Calculated properties

Q: What does WC give for La₅AlO₉ [R3]?
A: The calculated band gap is 3.80 eV.

Q: What does PBE+D4 give for AgCuAl₂ [Pmm2] (+4.5% uniaxial strain along [001], other dimensions held)?
A: The density of states within about 0.2 eV of the Fermi level is 0.268 states/eV per atom, the mean Fermi velocity is 8.280 10⁵ m/s, the energy relative to the unstrained cell is 12.14 meV/atom and the uniaxial stress, positive in tension is 5.363 GPa.

Task: estimate the GGA-PBE result for Sr2TiMnS6 [Fm-3m].
Answer: magnetic moment 0.30 μB/atom

Task: estimate the GGA-PBE result for Ba₂ZrTiO₆ [Fm3̄m] (at 15 GPa).
Answer: volume 13.0 Å³/atom

Task: estimate the rev-vdW-DF2 result for SnMgO2 [P4mm] (at 4 GPa).
Answer: lattice constant a 3.854 Å, lattice constant c 15.85 Å, density 4.936 g/cm³ and mean distance to the nearest neighbour 2.071 Å

Task: estimate the GGA-PBEsol result for monoclinic yttria [C2/m].
Answer: density 5.564 g/cm³, mean distance to the nearest neighbour 2.221 Å, lattice constant a 13.83 Å, lattice constant b 3.471 Å, lattice constant c 8.557 Å and β of the conventional cell 100.2 °
In the lab, it shows a density of 5.43 g/cm³ (monoclinic) and a = 13.892, b = 3.494, c = 8.614 Å (synchrotron powder XRD, on the paper's own axes).

Q: What does EAM (force field) give for Co₂PtNi [R3m]?
A: The elastic constant C44 is 53.74 GPa, the Poisson's ratio (Hill average) is 0.358, the longitudinal speed of sound in a polycrystal is 4.503 km/s, the transverse speed of sound in a polycrystal is 2.117 km/s and the elastic Debye temperature is 309.9 K.

Task: estimate the GGA-PBE result for PtNi₃Si₄ [Cmc2₁] (+0.8% uniaxial strain along [010]).
Answer: lattice constant a 6.791 Å, lattice constant b 11.62 Å, lattice constant c 5.311 Å, density 7.662 g/cm³, mean distance to the nearest neighbour 2.325 Å and shortest distance from Ni to its first shell of neighbours 2.307 Å

Task: estimate the r²SCAN result for orthorhombic lead(II) chloride (+2.25% biaxial strain in the (010) plane, other dimensions held) (remark: doubtful).
Answer: electron effective mass 1.16 m_e

Q: What does GLLB-SC give for hexagonal InGaO₃ [P6₃/mmc]?
A: The electron effective mass is 0.27 m_e.

Q: What does GGA-PBE give for TiSiSb₂O [Cm] (remark: doubtful: it includes the strain energy of another functional's geometry)?
A: The formation energy is -0.68 eV/atom.

Q: What does PBE+U give for yttrium orthoferrite (YFeO₃) [R3̄] (remark: doubtful)?
A: The electron effective mass is 3.75 m_e.

Task: estimate the r²SCAN result for Ga₂PAs [Cm].
Answer: electron effective mass 0.08 m_e

Task: estimate the LDA result for a sheet of HfPtSe2Te2 (remark: doubtful).
Answer: work function 5.01 eV

Q: What does GGA-PBE give for PbSi₃O₈ [Cmmm]?
A: The calculated band gap is 1.53 eV.

Q: What does GGA-PBEsol give for ZnHg₃SeTe₃ [P4/mmm]?
A: The density is 9.292 g/cm³, the mean distance to the nearest neighbour is 2.926 Å, the lattice constant a is 5.853 Å, the lattice constant c is 5.890 Å and the mean distance from the Zn site to its 6 nearest neighbours is 2.933 Å.

Q: What does GGA-PBEsol give for YSc₃In₃N₇ [R3m]?
A: The hole mass (harmonic mean over directions) is 0.414 m_e.

Q: What does PBE+D3(BJ) give for ZrWS₄ [P6̄m2] (+1% biaxial strain in the (0001) plane)?
A: The volume is 19.6 Å³/atom.

Task: estimate the MACE-MPA-0 (machine-learned potential) result for TaNb₃N₄ [Pm].
Answer: formation energy -0.83 eV/atom

Q: What does GGA-PBEsol give for Zn₂STe [P4̄m2]?
A: The electron effective mass is 0.12 m_e.

Q: What does AM05 give for ZrPtPd2Ge2 [P2/m] (remark: doubtful: it includes the strain energy of another functional's geometry)?
A: The formation energy is -0.54 eV/atom.

Task: estimate the PET-MAD-S 1.6 (machine-learned potential) result for Nb5Si3 [P63/mcm].
Answer: formation energy -0.63 eV/atom
Experimentally, Nb5Si3 (I4/mcm) has a formation enthalpy of -0.6695 eV/atom (powder, 298 K, direct synthesis calorimetry).

Task: estimate the PBE0@PBE result for Na6Cl5Br [Cmmm] (-1.5% biaxial strain in the (010) plane, other dimensions held).
Answer: calculated band gap 6.93 eV

Task: estimate the GGA-PBE result for nitratine (NaNO3) [R-3c] (-0.75% biaxial strain in the (11-20) plane).
Answer: energy relative to the unstrained cell 0.443 meV/atom and mean in-plane stress, positive in tension -0.373 GPa

Q: What does r2SCAN+rVV10 give for ZrWO₅ [C2] (C2 order)?
A: The volume is 14.3 Å³/atom.

Task: estimate the GGA-PBEsol result for Al₃P₂As [P3m1] (-2.4% biaxial strain in the (0001) plane).
Answer: static dielectric constant 10.7

Task: estimate the HSE06 result for beta-RuP4 [P-1].
Answer: calculated smallest direct gap 2.161 eV
When it is measured, the band gap is 0.64 eV (h, triclinic, powder, 400 to 550 K, thermal gap, twice the resistivity activation energy, resistivity vs temperature).

Task: estimate the non-SCC DFTB (tight binding) result for 2H-SiC [P63mc] (-1% uniaxial strain along [0001]).
Answer: energy relative to the unstrained cell 1.738 meV/atom and uniaxial stress, positive in tension -5.389 GPa

Task: estimate the MACE-MPA-0 (machine-learned potential) result for Ti2TaNbCo8 [R3m] (+1.5% uniaxial strain along [11-20]).
Answer: volume 12.7 Å³/atom

Task: estimate the r²SCAN result for BaSrHf2O6 [P4/mmm] (+0.5% uniaxial strain along [001]).
Answer: volume 14.2 Å³/atom

Task: estimate the GGA-PBEsol result for Ba3Al2Pb2 [Immm].
Answer: volume 35.6 Å³/atom

Task: estimate the GGA-PBEsol result for InGaPAs [Pm] (-1.2% biaxial strain in the (100) plane).
Answer: volume 23.6 Å³/atom